DFT results

compound; space group; case; observed; method; remark; result
phenacite-type Zn2GeO4; -; at the r2SCAN geometry; band gap 4.68 eV; HLE17; -; calculated least direct gap 3.41 eV
BaMgF4; Cmc21; -; a = 4.119, b = 14.463, c = 5.811 Å (10 K, diffraction, on the paper's own axes); r²SCAN0; -; "lattice constant a 4.102 Å; lattice constant b 14.420 Å; lattice constant c 5.795 Å"
C14 Laves phase TiCr2; -; -; -; PBE; -; "elastic constant C33 293 GPa; elastic constant C44 57.8 GPa; elastic constant C66 87.5 GPa"
filled skutterudite EuOs4Sb12; -; -; -; r²SCANh; -; "spin moment of Eu 6.94 μB; spin moment of Os 0.00 μB"
EuAuSb; P63/mmc; -; -; PBEsol; -; spin moment of Eu 6.82 μB
KCN; Pmmn; -; -; PET-MAD (a learned potential that was trained on r²SCAN), at its own relaxed structure and not DFT's; -; volume 22.8 Å³ per atom
Na2WO4; Fd-3m; -; volume 13.59 Å³/atom (298 K, diffraction); BLYP; -; volume 14.4 Å³ per atom
wurtz-kesterite Li2ZnSnSe4; -; -; volume 24.45 Å³/atom (296 K, diffraction); HSEsol; -; volume 24.2 Å³ per atom
VCo3; P63/mmc; -; -; r2SCAN; -; spin moment of V 1.20 μB
rock-salt BaTe; Fm-3m; -; volume 42.62 Å³/atom (diffraction); LDA; -; volume 40.5 Å³ per atom
Cs2ZnSn3Se8; P212121; based on the r²SCAN-rVV10 crystal structure; band gap 2.12 eV (orthorhombic); HSE06; it relaxed far from the starting structure; calculated least direct gap 2.02 eV
stibnite Sb2S3; -; -; a = 11.311, b = 3.839, c = 11.223 Å (diffraction, on the paper's own axes); r²SCAN-L; -; "lattice constant a 11.846 Å; lattice constant b 3.845 Å; lattice constant c 11.415 Å"
spinel FeCr2S4; Fd-3m; -; Debye temperature 250 K (cubic spinel, Moessbauer Debye temperature, Moessbauer spectroscopy); r²SCAN0; -; Debye temperature 423 K
Co2MnSn; Fm-3m; -; a = 6 Å (L21, 298 K); HSE06+D3; -; lattice constant a 6.051 Å
rock-salt RbCl; Fm-3m; -; electronic permittivity 2.18 (298 K); PBE0; -; electronic permittivity 2.19
B2 LuIr; -; -; a = 3.33 Å (CsCl type); optB88-vdW; -; lattice constant a 3.352 Å
Nb2SnC MAX phase; -; -; -; PBE+D3; -; "elastic constant C33 282 GPa; elastic constant C44 112 GPa; elastic constant C66 86.3 GPa"
BiVO2(SeO3)2; P21/c; -; -; revPBE+D3; -; "lattice constant a 6.803 Å; lattice constant b 7.194 Å; lattice constant c 27.315 Å; cell angle β 89.76 degrees"
rutile NiF2; -; -; volume 11.12 Å³/atom (diffraction); B3LYP; -; volume 11.5 Å³ per atom
tetragonal PtS; -; -; optical gap 0.8 eV (tetragonal, B17, polycrystal); r²SCAN-L; -; calculated least direct gap 0.52 eV
zinc-blende InAs; F-43m; -; zone-centre TO phonon 27 meV (zincblende); PET-MAD, harmonic, on a structure that the potential relaxed and DFT didn't; -; TO phonon at Γ 207 cm⁻¹
Ba2BiInSe5; Cmc21; -; volume 30.29 Å³/atom (293 K, diffraction); AM05; -; volume 30.2 Å³ per atom
1T-ZrS2; -; -; formation enthalpy -1.956 eV/atom (298 K); HSE06+D3; -; formation energy -1.75 eV per atom
rock-salt EuS; Fm-3m; -; volume 26.58 Å³/atom (diffraction); PBE; -; volume 25.0 Å³ per atom
CdIn2S4; Fd-3m; -; -; r2SCAN; -; cohesive energy 3.33 eV per atom
dhcp La; P63/mmc; -; -; r²SCANh; -; net magnetic moment 0.00 μB per atom
half-Heusler HfCoSb; F-43m; -; a = 6.038 Å; r²SCAN0; -; lattice constant a 5.985 Å
BaMn2P2; I4/mmm; -; -; PBEsol; -; net magnetic moment 0.54 μB per atom
LiCaAlF6 (LiCAF); -; -; -; AM05; -; "elastic constant C33 104 GPa; elastic constant C44 47.5 GPa; elastic constant C66 36.9 GPa"
rock-salt CaSe; -; -; bulk modulus 51 GPa (equation of state); revTPSS; -; bulk modulus 50 GPa
BeAlSiO4(OH); P21/c; -; bulk modulus 159 GPa (euclase, single crystal, isothermal, pressure derivative assumed 4, static compression); BEEF-vdW; -; bulk modulus 144 GPa
chalcopyrite LiGaTe2; -; -; -; BLYP; -; volume 32.6 Å³ per atom